Ni₅Pt [#187], -0.75% isotropic strain within the (0001) plane
functional: PBEsol
a-axis length: 2.546 Å
lattice parameter c: 12.18 Å
density ρ: 11.86 g/cm3
avg. NN distance rNN: 2.454 Å
shortest Pt nearest-neighbour distance: 2.546 Å
distance from Pt to its farthest first-shell neighbor: 2.649 Å

AuPt₅ [#123]
functional: WC
average DOS within approximately ±0.2 eV of the Fermi level: 1.518 states/eV per atom

Ge₆S₃Se₂Te [#12]
functional: r²SCAN
⟨d⟩ from the Ge site to its 6 NNs: 2.857 Å

ordered Hg₀.₄Zn₀.₆S [#160]
functional: PET-OMat-S (machine-learned potential)
cell volume per atom: 22.8 Å³/atom

Pt5GaP [P4/mmm]
functional: r²SCAN
cell volume per atom: 15.1 Å³/atom

MoNi2 [Cmcm]
functional: HSE06
lowest zone-center optical phonon frequency (negative if imaginary): 99.36 cm-1

CuSiZr [#187]
functional: TM
remark: doubtful: it relaxed to a cell whose proportions differ from the given one's by over 8%
computed electronic band gap: 0.00 eV

CuO₄Sr₂ [#139]
functional: WC
average DOS within approximately ±0.2 eV of the Fermi level: 0.592 states/eV per atom

HgMg₃S₂Te₂ [#156]
functional: SevenNet-l3i5 (machine-learned potential)
lowest zone-center optical phonon frequency (negative if imaginary): 26.00 cm-1

Al₃Cd₂La₆Zn [#65]
functional: vdW-DF3-opt2
average DOS within approximately ±0.4 eV of the Fermi level: 0.820 states/eV per atom

ordered Ge₀.₇Si₀.₃ [#44]
functional: GFN1-xTB (tight binding)
cell volume per atom: 23.6 Å³/atom

chalcopyrite zinc germanium phosphide [#122], -1% isotropic strain within the (001) plane
functional: AM05
computed electronic band gap: 1.12 eV
observed: unstrained ZnGeP2 (I-42d): band gap = 2.0 eV (single crystal, absorption edge and electroreflectance)

SrLiSF [P4/nmm]
functional: PBEsol
B0: 54 GPa

GaNSc₃ [#194]
functional: SOGGA
cell volume per atom: 16.7 Å³/atom

KPSr [#216]
functional: DD-RSH-CAM
computed smallest direct gap: 2.620 eV

CdF₆He₂Ti [#225]
functional: PBEsol
remark: doubtful
mh* (harmonic average over directions): 1.104 mₑ

AlIn₃P₂Sb₂ [#25]
functional: evGW0@r²SCAN
computed electronic band gap: 0.78 eV

NbO2 [P63/mmc]
functional: rVV10
average DOS within approximately ±0.4 eV of the Fermi level: 0.695 states/eV per atom

Se₈Te₃W [#166]
functional: r²SCAN+rVV10
lowest zone-center optical phonon frequency (negative if imaginary): 44.97 cm-1

CdMg₂O₄Zn [#121], +1.6% isotropic strain within the (001) plane
functional: r²SCAN
lowest zone-center optical phonon frequency (negative if imaginary): 127.9 cm-1
mean clamped-ion dielectric constant: 3.704
long-wavelength refractive index n∞ averaged over polarisation directions: 1.925

GaHfRu₂ [#123]
functional: LDA
computed electronic band gap: 0.00 eV

ScRh2NiB [P4/mmm]
functional: r²SCAN
remark: without LO-TO splitting
highest Γ-point phonon frequency: 610 cm-1

Mg₂NSb [#166]
functional: SCAN+rVV10
computed electronic band gap: 0.00 eV

Al₂Co₂GaSi [#74]
functional: PBEsol
formation energy per atom: -0.42 eV per atom